Simulation summary

| formula | space group | case | functional | remark | average volume per atom [Å³/atom] | experimental value |
|---|---|---|---|---|---|---|
| SnNiFe₂ | P4/mmm | - | r2SCAN | - | 13.6 | - |
| Mo₂TaB₂ | P4/mbm | under biaxial strain of +0.8% in the (001) plane | HISS | - | 11.7 | - |
| CrNb₃N₃ | Immm | - | r2SCAN | - | 11.3 | - |
| In₂Sr₃O₆ | I4/mmm | - | TM | - | 15.8 | - |
| In₃Ni₂Co | P3̄m1 | - | r2SCAN | - | 15.3 | - |
| CdSiP2 | I-42d | -2.4% uniaxial strain along [110] | r2SCAN | - | 21.0 | - |
| C₂₇H₂₀OSe₂ | P1̄ | - | r2SCAN+D3(BJ) | doubtful: the cell isn't fully relaxed | 10.4 | volume 11.08 Å³/atom (298 K, diffraction) |
| Zr2GeC MAX phase | P63/mmc | - | PBEsol | - | 16.1 | - |